Computed values

Task: estimate the DFT (LDA) result for rhombohedral O1 Si1 Y1 (space group No. 166).
Answer: volume per atom 16.3 Å3/atom

Q: What does DFT (LDA) give for rock salt yttrium mononitride (under biaxial strain of -0.8% in the (110) plane)?
A: The volume per atom is 13.9 Å3/atom.
Experimentally, unstrained YN (Fm-3m) has a volume of 14.50 Å³/atom (diffraction).

Q: What does PET-OMat-S (machine-learned potential) give for tetragonal Co4 Ge6 V1 (space group No. 121)?
A: The elastic stiffness constant C44 is 57.01 GPa, the polycrystalline Poisson's ratio ν (Hill average) is 0.318, the polycrystalline P-wave velocity is 5.418 km/s, the transverse wave speed cT in a polycrystalline solid is 2.798 km/s and the Debye temperature from elastic constants is 381.1 K.

Task: estimate the DFT-PBEsol result for triclinic Bi1 Sb1 Se3 (space group No. 2).
Answer: electron effective mass 0.11 m_0

Task: estimate the MACE-MPA-0 (machine-learned potential) result for ScMn2In4 (space group I4/mmm).
Answer: G_Hill 33.28 GPa, VRH-averaged elastic modulus E 84.75 GPa, elastic stiffness constant C11 99.26 GPa, elastic stiffness constant C12 56.80 GPa, elastic stiffness constant C13 30.11 GPa and elastic stiffness constant C33 128.5 GPa

Task: estimate the sX-LDA result for hexagonal As1 La1 Pd1 (space group No. 187).
Answer: computed VBM–CBM gap 0.00 eV

Q: What does DFT (r2SCAN) give for Mg3Cu4In (space group I4/mmm)?
A: The calculated density is 5.965 g/cm3, the mean nearest-neighbour distance is 2.702 Å, the a-axis length is 4.438 Å, the lattice parameter c is 12.49 Å and the mean bond length between the In site and its 8 nearest neighbours is 2.730 Å.

Task: estimate the PET-MAD-S 1.6 (machine-learned potential) result for NbAuGa (space group P-6m2).
Answer: volume per atom 16.8 Å3/atom

Q: What does DFT-PBEsol give for orthorhombic N10 Ta3 V3 (space group No. 38) (under biaxial strain of +0.5% in the (001) plane)?
A: The volume per atom is 11.7 Å3/atom.

Task: estimate the DFT (r2SCAN) result for tetragonal N1 O1 Zr4 (space group No. 109) (-3% uniaxial deformation along [001]).
Answer: strain energy per atom 14.90 meV/atom and σ (uniaxial, tension positive) -10.00 GPa

Task: estimate the DFT (LDA) result for monoclinic Hf1 Se2 Sn1 Te2 (space group No. 8) (in the unit cell of HfTiSe2Te2).
Answer: density of states within about 0.2 eV of the Fermi energy 0.257 states/eV per atom

Q: What does DFT-PBEsol give for monoclinic B2 La2 N2 Pd1 Rh1 (space group No. 5) (remark: doubtful: it relaxed to a cell whose proportions differ from the given one's by over 8%)?
A: The heat of formation is -1.14 eV atom⁻¹.

Q: What does SOGGA give for monoclinic Ca2 N3 P1 Sn1 Ti1 (space group No. 6) (under biaxial strain of +1.2% in the (001) plane) (remark: doubtful: the gap is so narrow that the bands may be crossed or inverted)?
A: The computed VBM–CBM gap is 0.12 eV.

Q: What does optPBE-vdW give for MnFe5Pd2 (space group I4/mmm)?
A: The density of states within about 0.2 eV of the Fermi energy is 1.130 states/eV per atom, the spin polarization near the Fermi level is -47.83 % and the largest single-site spin moment (m_max) is 3.203 Bohr magnetons.

Task: estimate the hybrid DFT (HSE06) result for tetragonal Al5 Cu3 Ru1 (space group No. 119).
Answer: density of states within about 0.2 eV of the Fermi energy 0.338 states/eV per atom

Task: estimate the PBEsol+SOC result for rutile vanadium(IV) oxide (space group No. 136).
Answer: total magnetic moment per atom 0.33 μB per atom

Task: estimate the DFT (r2SCAN) result for orthorhombic P1 Se1 V1 (space group No. 71).
Answer: density of states within about 0.2 eV of the Fermi energy 0.389 states/eV per atom, spin polarization near the Fermi level 53.61 % and largest single-site spin moment (m_max) 0.914 Bohr magnetons

Task: estimate the DFT (r2SCAN) result for monoclinic Cd1 Cu3 Ti8 (space group No. 12) (uniaxial strain ∥ [001]: +2.4%, transverse dimensions constant).
Answer: density of states within about 0.4 eV of the Fermi energy 0.828 states/eV per atom, strain energy per atom 4.864 meV/atom and σ (uniaxial, tension positive) 4.281 GPa

Task: estimate the DFT-PBEsol result for rhombohedral Al3 As2 In4 P5 (space group No. 160) (under 4 GPa).
Answer: volume per atom 22.7 Å3/atom

Q: What does DFT (r2SCAN) give for triclinic Ge2 Hg1 O5 (space group No. 2)?
A: The heat of formation is -1.45 eV atom⁻¹.

Task: estimate the DFT-PBEsol result for trigonal Cd3 S1 Se3 Zn1 (space group No. 156) (+0.75% uniaxial deformation along [1-100]).
Answer: strain energy per atom 0.158 meV/atom and σ (uniaxial, tension positive) 0.330 GPa

Task: estimate the rVV10 result for monoclinic C7H5P (space group No. 7) (+1% uniaxial deformation along [010]) (remark: doubtful).
Answer: hole effective mass (harmonic mean over directions) 2.400 m_0

Q: What does hybrid DFT (HSE06) give for lime (calcia) (-2.4% uniaxial deformation along [110])?
A: The computed direct gap Eg,dir is 5.660 eV, the strain energy per atom is 5.074 meV/atom and the σ (uniaxial, tension positive) is -4.954 GPa.
In experiments on unstrained CaO (NaCl structure, Fm-3m), the smallest direct gap is 6.88 eV (2 K, at X).

Q: What does DFT-PBEsol give for rhombohedral Cu3 S3 Ta1 Te1 (space group No. 160) (-1% uniaxial deformation along [1-100])?
A: The hole effective mass (harmonic mean over directions) is 0.569 m_0, the strain energy per atom is 0.446 meV/atom and the σ (uniaxial, tension positive) is -0.608 GPa.

Task: estimate the BEEF-vdW result for CuGe (space group Immm).
Answer: density of states within about 0.2 eV of the Fermi energy 0.328 states/eV per atom and average Fermi velocity 8.044 10⁵ m/s

Q: What does DFT-PBEsol give for BaSr2Ti3O9 (space group P-3m1) (+2.4% biaxial strain in the (0001) plane, other dimensions held)?
A: The hole effective mass (harmonic mean over directions) is 1.216 m_0, the strain energy per atom is 17.42 meV/atom and the mean in-plane stress (negative in compression) is 9.524 GPa.

Task: estimate the MACE-MPA-0 (machine-learned potential) result for monoclinic O2 Y1 (space group No. 12).
Answer: volume per atom 13.3 Å3/atom
As measured, O2 Y1 (P21/c) has a volume of 17.16 Å³/atom (diffraction).

Task: estimate the MACE-MPA-0 (machine-learned potential) result for MnFe2Co4Pt2 (space group P3m1) (+1% biaxial strain in the (0001) plane).
Answer: strain energy per atom 2.543 meV/atom and mean in-plane stress (negative in compression) 3.117 GPa

Task: estimate the rev-vdW-DF2 result for tetragonal Hf3 Nb1 O8 (space group No. 115) (under biaxial strain of -2.25% in the (001) plane, other dimensions fixed).
Answer: computed VBM–CBM gap 0.00 eV

Q: What does MS-PBEl give for triclinic Al1 P1 S2 Se2 (space group No. 1)?
A: The volume per atom is 26.4 Å3/atom.

Task: estimate the hybrid DFT (HSE06) result for trigonal In1 K1 Mo2 O8 (space group No. 164).
Answer: computed VBM–CBM gap 5.80 eV

Task: estimate the EAM (force field) result for tetragonal Al1 Co1 Pt1 Ti1 (space group No. 119) (remark: doubtful: it relaxed to a cell whose proportions differ from the given one's by over 8%).
Answer: bulk modulus B 176 GPa